Simulation summary

1. Ga2Al3P2As3 (Imm2, no. 44), (100) facet, 7.9-Å-thick slab: HSEsol computed electronic band gap 1.73 eV
2. Al3NPAs (P3m1, no. 156), (11-20) facet, 3.7-Å-thick slab: DFT-r2SCAN E_vac − E_VBM 5.75 eV
3. ordered Sn0.5Si0.5O2 (Cmmm, no. 65): PBE0@PBE computed electronic band gap 5.15 eV
4. ZrSnS2TeSe, two-dimensional structure: DFT-PBEsol ΔEf -0.77 eV atom⁻¹
5. GaPO4 (gallium(III) phosphate) (I-4, no. 82), As-for-P substitution, 1 of 5 replaced: DFT-PBE computed maximum bandgap in the neighbourhood of the Fermi energy 4.118 eV, computed HOMO-LUMO gap 4.118 eV; vs experimental value: undoped GaPO4 (P3121): band gap = 7.1 eV
6. NaLi2PS4 (I-4): HSE06@PBE computed maximum bandgap in the neighbourhood of the Fermi energy 3.554 eV, computed HOMO-LUMO gap 3.554 eV
7. AuSe (gold monoselenide) (C2/m, no. 12), (010) facet, 5.6-Å-thick slab: revPBE DOS near EF (about ±0.2 eV) 0.490 states/eV per atom
8. ordered RuBr1.5I1.5 (Amm2, no. 38), Se-for-I substitution (site 2 of 2), 1 of 12 replaced: PET-OMat-S (machine-learned potential) (remark: doubtful: it includes the strain energy of another functional's geometry) substitution energy 0.11 eV
9. Be2Mn (P63/mmc, no. 194): DFT-PBEsol unit-cell parameter a 4.110 Å, length of lattice vector c 6.693 Å, crystal density 4.949 g cm⁻³, average distance from each atom to its closest neighbor 2.143 Å, shortest interatomic distance d_min 2.010 Å; vs experimental value: a = 4.231, c = 6.909 Å (MgZn2 type), density = 4.494 g/cm³ (X-ray density)
10. InGaSbBi (R3m, no. 160), (11-20) facet, 6.8-Å-thick slab: DFT-PBEsol average distance from each atom to its closest neighbor 2.739 Å, height difference between the highest and lowest nuclei in the film 5.326 Å, shortest interatomic distance d_min 2.665 Å
11. Hf2ZrTiS8 (P2/m), sheet, 2 layers: DFT-HSE06 E_vac − E_VBM 6.78 eV
12. TaWGe2Si2 (C2/m): DFT-PBE (remark: without LO-TO splitting) highest-frequency Γ mode without LO–TO splitting 344 cm-1
13. La3AlC (Pm-3m): BLYP DOS near EF (about ±0.4 eV) 0.762 states/eV per atom
14. AgSb (P4/mmm): DFT-r2SCAN V/N 22.6 Å^3/atom
15. LiCl (lithium chloride) (Immm, no. 71), neutral vacant Cl site, -2% biaxial (110) strain, 32-atom supercell, Li-rich conditions: MACE-MPA-0+D3(BJ) (machine-learned potential) defect formation enthalpy ΔHf -0.93 eV
16. rock-salt TiC (Fm-3m), (001) surface, 12.9 Å film: DFT-PBEsol E_vac − EF 4.60 eV; vs experimental value: work function = 3.8 eV ((001) face, experiment quoted from Oshima et al.)
17. β-molybdenum(IV) telluride: rev-vdW-DF2 V/N 25.7 Å^3/atom; vs experimental value: MoTe2 (P63/mmc): volume = 24.96 Å³/atom (diffraction)
18. BiTaS4 (Cm), sheet, 4 layers: DFT-PBE E_vac − EF 6.10 eV
19. Sc2Ge4TaNbO16 (C2): SevenNet-l3i5+D3(BJ) (machine-learned potential) aggregate shear-wave velocity VS 3.436 km s⁻¹, θD from elastic constants 530.2 K
20. B2 caesium iodide, (110) facet, 9.6-Å-thick slab: DFT-PBEsol electron affinity 1.55 eV; vs experimental value: CsI (Pm-3m): electron affinity = 0.1 eV
21. In2Ga2AlSb2As3 (Cm, no. 8): B3LYP (remark: doubtful: it includes the strain energy of another functional's geometry) enthalpy of mixing ΔH_mix from the Cm end members In2Ga2AlSb5 and In2Ga2AlAs5 6.227 meV per atom
22. GaAlPSb (R3m), neutral Ga-on-P antisite, 28-atom cell, from the pure elements: DFT-PBE defect formation enthalpy ΔHf 1.60 eV
23. Al4As2PSb (Pm, no. 6): B3LYP computed electronic band gap 2.00 eV
24. H4MnO2BrCl (Cm): DFT-HSE06 maximum local spin moment 4.600 Bohr magnetons
25. W2B (tungsten hemiboride) (I4/mcm, no. 140): DFT-r2SCAN V/N 12.3 Å^3/atom; vs experimental value: volume = 12.26 Å³/atom (diffraction)
26. rock-salt caesium chloride (Fm-3m, no. 225), (001) facet, 3.5-Å-thick slab: DFT-r2SCAN electron affinity 0.73 eV
27. marcasite-type iron diselenide: DFT-r2SCAN V/N 16.5 Å^3/atom; vs experimental value: volume = 16.51 Å³/atom (148 K, diffraction)
28. TiNb2MoSi8 (C222, no. 21), Bi-for-Si substitution (next to 1 Mo, 2 Nb, 9 Si and 2 Ti), x_Bi = 6.25%: DFT-r2SCAN DOS near EF (about ±0.4 eV) 0.363 states/eV per atom
29. ordered AlP0.6As0.4 (R3m, no. 160), (11-20) facet, 7.9-Å-thick slab: DFT-PBE computed Eg^dir 1.463 eV
30. Li4SiGeO6 (Cm, no. 8), (010) facet, 4.7-Å-thick slab: DFT-PBEsol electron affinity 1.87 eV
31. GaNbO4 (gallium orthoniobate) (C2/m, no. 12), (110) facet, 7.2-Å-thick slab: DFT-PBE electron affinity 3.89 eV
32. BaNbSbO6 (P312, no. 149): MACE-MPA-0 (machine-learned potential) θD from elastic constants 348.6 K